Compound; Space group; Theory; Bulk modulus K [GPa]; measured
ZrGeO4; I41/a, tetragonal; HSE06; 231; bulk modulus = 238 GPa (high-pressure angle-dispersive powder X-ray diffraction)